| compound | space group | case | theory | remark | atomic volume [A^3/atom] | measured |
|---|---|---|---|---|---|---|
| ordered Cd0.25Mg0.75O | P-4m2 | - | r²SCAN-L | - | 12.9 | - |
| CsRhSe2 | R3m | - | DFT-PBEsol | - | 24.7 | - |
| cadmium diarsenide | I4122 | - | PET-MAD-S 1.6 (machine-learned potential) | - | 25.6 | - |
| ordered Si0.5Ge0.5S | Cm | - | vdW-DF3-opt2 | - | 22.8 | - |
| MgS2TeZn2 | Imm2 | uniaxial [100] strain of -2.4% | PET-OMAD-S (machine-learned potential) | - | 22.9 | - |
| Ag2Br4Pb | C2/m | under biaxial strain of -0.75% in the (010) plane | GFN1-xTB (tight binding) | doubtful: it relaxed to a cell whose proportions differ from the given one's by over 8% | 30.0 | - |
| ordered In0.5Al0.5P0.5Sb0.5 | Pmm2 | - | AM05 | - | 27.0 | - |
| AgAlS4Si | I-4 | under biaxial strain of +0.5% in the (001) plane | DFT-r2SCAN | - | 22.2 | - |
| Al2Si2S3O3 | P1 | - | DFT-PBEsol | - | 14.3 | - |
| Br4C6O6Ru2 | C2/m | external pressure of 1 GPa | HSE06+D3(BJ) | - | 18.1 | - |
| RhSn2 | I4/mcm | - | PET-OMat-S (machine-learned potential) | - | 20.2 | volume = 19.37 Å³/atom (diffraction) |
| ordered Zr0.5Ti0.5As | P-3m1 | - | DFT-PBEsol | - | 18.4 | - |
| cesium selenide | Fm-3m | - | DFT-r2SCAN | - | 50.3 | - |
| ordered In0.25Ga0.75P0.25Sb0.5As0.25 | Pmm2 | uniaxial [001] strain of -1% | DFT (LDA) | - | 25.3 | - |
| ordered Ga0.5Al0.5P0.25As0.75 | Fmm2 | - | DFT-HSE06 | - | 22.2 | - |
| MgPbSn2Te4 | P2/m | under biaxial strain of +3% in the (001) plane | SCAN | - | 32.2 | - |